Simulation summary

CdGaPSe (R3m) by PET-OMat-S (machine-learned potential) (remark: without LO-TO splitting) -> ω_max(Γ) 307 cm-1
SrAu2GeO4 (I222) by r²SCAN -> threshold energy for strong absorption (10 per micrometer) 2.530 eV, optical reflectivity at a wavelength of 589 nm 18.81 %, index of refraction n for 589 nm light 2.521, optical extinction coefficient at a wavelength of 589 nm 0.149, index of refraction n for 193 nm light 2.078, optical extinction coefficient at a wavelength of 193 nm 0.951
CO2 (R-3c) by rVV10 (remark: without LO-TO splitting) -> ω_max(Γ) 2312 cm-1; vs measured: CO2 (alpha-CO2 (cubic), Pa-3): highest zone-centre phonon 2344 cm⁻¹ (film, 65 K, infrared transmission spectroscopy)
AuCu2AsSe4 (P-42m) by LDA -> optical reflectivity at a wavelength of 589 nm 49.44 %, index of refraction n for 589 nm light 2.942, optical extinction coefficient at a wavelength of 589 nm 2.781, index of refraction n for 193 nm light 1.643, optical extinction coefficient at a wavelength of 193 nm 2.129
FeNiF6 (R-3) by SevenNet-l3i5 (machine-learned potential) -> G_Hill 28.22 GPa, isotropic Young's modulus in the Voigt–Reuss–Hill (VRH) scheme 61.45 GPa, C11 52.13 GPa, C12 -12.23 GPa, C13 25.24 GPa, C33 91.94 GPa
CrAl5 (P-62m) by optB88-vdW -> net spin moment 0.18 μB per atom
ScBiO2 (R-3m) by MACE-MPA-0 (machine-learned potential) -> cell volume per atom 16.1 Å3/atom
MoSe2 (P2_1/m), ε_biax = -2.4% in the (001) plane by r2SCAN+D3(BJ) -> total energy per atom referenced to zero strain 16.68 meV per atom, average in-plane stress (tensile positive) -5.253 GPa
Zn3STe2 (P3m1), +1% [1-100] uniaxial strain, lateral dimensions fixed by HSE06 -> CBM effective mass 0.18 m_e
CdHg2Zn3Se6 (Pmm2) by WC (remark: doubtful: the gap is so narrow that the bands may be crossed or inverted) -> calculated Eg^dir 0.042 eV
Hg3ZnTe4 (Pmm2) by HSEsol (remark: doubtful: it includes the strain energy of another functional's geometry) -> ΔE relative to the I-42m configuration 2.484 meV per atom
CaNiN (P4/mmm), -0.8% [001] uniaxial strain by r²SCAN -> average transverse strain 0.124 %
LaMn2Si2N (Cmmm) by MACE-MPA-0 (machine-learned potential) -> cell volume per atom 14.3 Å3/atom
MnCoPd2Cu8 (I4mm) by HSE06 -> calculated band gap Eg 0.00 eV
Pd6CuAu (P2/m) by N12 -> cell volume per atom 14.8 Å3/atom
CsHgGaF6 (P312) by r²SCAN (remark: doubtful: two programs disagree under PBEsol) -> harmonic mean of the directional hole effective masses 8.914 m_e